{"compound": "HfO2", "space_group": "C2/m, #12", "method": "MACE-MPA-0 (machine-learned potential)", "ΔH_f [eV/atom]": -3.69, "lab value": "HfO2 (phase not stated): formation enthalpy = -271.1 kcal/mol (298 K)"}
{"compound": "WZ AlAs", "method": "DFT (PBE)", "ΔH_f [eV/atom]": -0.48, "lab value": "AlAs (zincblende, F-43m): formation enthalpy = -116.3 kJ/mol, or -0.6027 eV/atom (300 K)"}
{"compound": "Bi3SbS2Te4", "space_group": "Cm, #8", "system": "2D sheet, 1-layer", "method": "r2SCAN+D3(BJ)", "ΔH_f [eV/atom]": -0.22}
{"compound": "ordered LiMg0.75Hg0.25", "space_group": "Im-3m, #229", "method": "DFT (PBE)", "ΔH_f [eV/atom]": -0.15}
{"compound": "Pd7PtGe4Si4", "space_group": "Pm, #6", "method": "r2SCAN meta-GGA", "remark": "doubtful: it includes the strain energy of another functional's geometry", "ΔH_f [eV/atom]": -0.48}
{"compound": "MgCdGe2As4", "space_group": "I-4", "method": "DFT-LDA", "remark": "doubtful: it includes the strain energy of another functional's geometry", "ΔH_f [eV/atom]": -0.14}
{"compound": "Pd5Pt3GeSi7", "space_group": "Pm, #6", "method": "DFT (PBE)", "remark": "doubtful: it includes the strain energy of another functional's geometry", "ΔH_f [eV/atom]": -0.54}
{"compound": "NaLiTaNbO6", "space_group": "R3, #146", "method": "DFT (PBE)", "ΔH_f [eV/atom]": -2.59}
{"compound": "full-Heusler MnCo2Si", "method": "PET-OMat-S (machine-learned potential)", "ΔH_f [eV/atom]": -0.45, "lab value": "formation enthalpy = -169.6 kJ/mol (powder, 298 K, high-temperature direct synthesis calorimetry)"}
{"compound": "Y2Pt2BiSb", "space_group": "R3m", "method": "DFT (PBE)", "ΔH_f [eV/atom]": -1.13}
{"compound": "Sb4SSe3Te2", "space_group": "Cm, #8", "system": "2D sheet, 1-layer", "method": "SevenNet-0+D3(BJ) (machine-learned potential)", "ΔH_f [eV/atom]": -0.19}
{"compound": "theta-Al2O3", "method": "RPBE", "remark": "doubtful: it includes the strain energy of another functional's geometry", "ΔH_f [eV/atom]": -2.82, "lab value": "Al2O3 (α, R-3c): formation enthalpy = -1669.8 kJ/mol (298 K)"}
{"compound": "BiSbAs2O8", "space_group": "Pm", "method": "DFT-LDA", "remark": "doubtful: it includes the strain energy of another functional's geometry", "ΔH_f [eV/atom]": -1.59}
{"compound": "NaCaLaI6", "space_group": "P312, #149", "method": "DFT (PBE)", "ΔH_f [eV/atom]": -1.60}
{"compound": "Sb2SeSTe", "space_group": "P2/m, #10", "method": "PET-MAD-S 1.6+D3(BJ) (machine-learned potential)", "ΔH_f [eV/atom]": -0.20}
{"compound": "Cd3ZnTe4", "space_group": "P-43m", "method": "DFT-LDA", "ΔH_f [eV/atom]": -0.22}
{"compound": "Th2SiGe", "space_group": "Pmc21", "method": "DFT (PBEsol)", "ΔH_f [eV/atom]": -0.74}
{"compound": "Ti3O2", "space_group": "R-3c, #167", "method": "MACE-MPA-0 (machine-learned potential)", "ΔH_f [eV/atom]": -2.18}
{"compound": "HfNiSi2", "space_group": "Pmn2_1, #31", "method": "MACE-MPA-0 (machine-learned potential)", "ΔH_f [eV/atom]": -0.56}
{"compound": "Pd3Pt2NiGe3", "space_group": "Pm, #6", "method": "WC", "remark": "doubtful: it includes the strain energy of another functional's geometry", "ΔH_f [eV/atom]": -0.44}
{"compound": "ordered In0.5Al0.5Sb", "space_group": "R3m, #160", "method": "PW91", "remark": "doubtful: it includes the strain energy of another functional's geometry", "ΔH_f [eV/atom]": -0.16}
{"compound": "MnVInB2", "space_group": "C2/m, #12", "method": "DFT (PBE)", "remark": "doubtful", "ΔH_f [eV/atom]": -0.25}
{"compound": "Bi2Sb2Se3Te3", "space_group": "Pm", "method": "PBEsol+D3", "ΔH_f [eV/atom]": -0.25}
{"compound": "Sr2HfTiO6", "space_group": "P4/mmm, #123", "method": "MACE-MPA-0 (machine-learned potential)", "ΔH_f [eV/atom]": -3.40}
{"compound": "Pb8SeS3Te4", "space_group": "I4/mmm, #139", "method": "r2SCAN meta-GGA", "ΔH_f [eV/atom]": -0.52}
{"compound": "Na5InS4", "space_group": "P2_1/m, #11", "method": "MACE-MPA-0 (machine-learned potential)", "ΔH_f [eV/atom]": -1.03}
{"compound": "VCr2Ta3C6", "space_group": "P3, #143", "method": "revPBE", "ΔH_f [eV/atom]": 0.02}
{"compound": "ferroelectric LiTaO3", "space_group": "R3c", "method": "DFT (PBE)", "remark": "doubtful: it includes the strain energy of another functional's geometry", "ΔH_f [eV/atom]": -2.72, "lab value": "formation enthalpy = -1419.2 kJ/mol (hexagonal, 298 K)"}
{"compound": "YCoNi3B", "space_group": "C222, #21", "method": "SevenNet-l3i5 (machine-learned potential)", "ΔH_f [eV/atom]": -0.44}
{"compound": "delta′-NbN", "space_group": "P63/mmc", "method": "DFT (PBE)", "ΔH_f [eV/atom]": -1.15, "lab value": "NbN (hexagonal): formation enthalpy = -55.9 kcal/mol (298 K)"}
{"compound": "ordered Ta0.5Nb0.5Co2", "space_group": "P-3m1, #164", "method": "SCAN", "remark": "doubtful: it includes the strain energy of another functional's geometry", "ΔH_f [eV/atom]": -0.10}
{"compound": "beta-Ga2O3", "method": "PBE+D3", "remark": "doubtful: it includes the strain energy of another functional's geometry", "ΔH_f [eV/atom]": -1.86, "lab value": "formation enthalpy = -1080 kJ/mol (298 K)"}